First-principles data

Q: What does vdW-DF-cx give for NbTaMgO6 (P-421m)?
A: The hole mass (harmonic mean over directions) is 1.903 m_e.

Task: estimate the PBEsol result for neutral interstitial Li (Li(i)) in Be2KBO3F2 (R32) (pure-element reservoirs, 36-atom supercell).
Answer: defect formation energy 1.55 eV

Task: estimate the PBE+D3 result for an atomically thin sheet of BiSbTe3 (C2/m) (1-layer-thick film).
Answer: electron affinity 4.36 eV

Experimentally, InSe (layered, R3m) has an electron affinity of 4.45 eV (few layers).
Task: estimate the PBE0@PBE result for an atomically thin sheet of epsilon-indium(II) selenide (P-6m2) (2-layer).
Answer: electron affinity 4.10 eV

Q: What does LDA give for a thin film exposing the (100) face of lithium vanadium oxyfluoride (Li2VO2F) (about 9 Å thick, orientation given in the ordered crystal's axes, with manganese in place of the outermost vanadium)?
A: The calculated band gap is 0.00 eV.

Task: estimate the HSE06@PBE result for an atomically thin sheet of ordered WSe0.25S1.75.
Answer: calculated widest gap near the Fermi level 2.515 eV and calculated gap between filled and empty levels 2.515 eV

Task: estimate the SevenNet-0 (machine-learned potential) result for the (11-20) surface plane of Si3GeSn2 (P3m1) (film thickness: 8.3 Å, termination: H).
Answer: surface energy relative to the bulk and H2 molecules 0.112 J/m²

Q: What does HSE06 give for the (110) surface plane of ordered PbS0.5Se0.5 (P4mm) (t_film = 9.2 Å)?
A: The electron affinity is 3.40 eV.

Q: What does LDA give for the (11-20) surface of MgZnSSe (P3m1) (10.1 Å film) (remark: doubtful: it includes the strain energy of another functional's geometry)?
A: The surface energy is 0.45 J/m².

Task: estimate the PBE result for a substitutional Se impurity at the S site (Se(S)) (site 2 of 4) in SnHfS4 (P3m1) (1 in every 16 substituted) (remark: doubtful: it includes the strain energy of another functional's geometry).
Answer: substitution energy 0.13 eV

Q: What does PET-MAD-S 1.6 (machine-learned potential) give for Cd4ZnTe5 (Imm2)?
A: The shear modulus (Hill average) is 14.32 GPa and the Young's modulus (Hill average) is 38.31 GPa.

Task: estimate the HSEsol result for an atomically thin sheet of GeSb2SeTe3 (R3m) (1-layer-thick film).
Answer: calculated band gap 0.38 eV

Task: estimate the PBE result for a neutral Ta-site vacancy (V(Ta)) in ordered Ta0.5Nb0.5C (P3m1) (simulation box of 36 atoms).
Answer: density of states within about 0.4 eV of the Fermi level 0.431 states/eV per atom

Task: estimate the PBEsol result for the (10-10) surface of HgCdS2 (P63mc) (7.2 Å film).
Answer: electron affinity 4.88 eV

Q: What does PBEsol give for V substituting for Ti in rutile TiO2 (P42/mnm) (1 in 8) (remark: doubtful)?
A: The net spin moment of the cell is 1 μB.

As measured, HfSiO4 (I41/amd) has a formation enthalpy of -2050 kJ/mol (powder, 298 K, drop solution calorimetry).
Q: What does MACE-MPA-0+D3(BJ) (machine-learned potential) give for hafnium(IV) silicate (HfSiO4) (P63mc)?
A: The energy of formation is -3.15 eV per atom.

Task: estimate the PET-OMat-S+D3(BJ) (machine-learned potential) result for Ti4N4Cl3Br (Fmm2).
Answer: volume 16.9 Å³ per atom

Task: estimate the PET-OMAD-S (machine-learned potential) result for ordered Ga0.5Al0.5As0.5Sb0.5 (R3m) (remark: without LO-TO splitting).
Answer: top optical phonon 350 cm⁻¹

Task: estimate the r2SCAN result for a substitutional Ti impurity at the Ta site (Ti(Ta)) in WTaN2 (Pmm2) (1 in every 8 substituted).
Answer: density of states within about 0.4 eV of the Fermi level 0.353 states/eV per atom

In experiments on GeS (Pnma), the electron affinity is 4.11 eV (photoemission ionisation energy minus band gap).
Q: What does HSE06@PBE give for an atomically thin sheet of alpha-germanium(II) sulfide (1-layer-thick film)?
A: The electron affinity is 3.02 eV.

Task: estimate the vdW-DF-C09 result for an atomically thin sheet of ordered In0.5Ga0.5Se (P3m1) (2-layer).
Answer: ionization potential 5.75 eV

Q: What does PBEsol give for the (11-20) surface of NiAl3 (R-3m) (4.3 Å film)?
A: The density of states within about 0.2 eV of the Fermi level is 0.670 states/eV per atom.

Task: estimate the revPBE result for VNbTa2O10 (Pm).
Answer: volume 17.5 Å³ per atom

Task: estimate the LDA result for sodium iron arsenide (NaFeAs) (P4/nmm) (remark: doubtful: it includes the strain energy of another functional's geometry).
Answer: energy of formation -0.38 eV per atom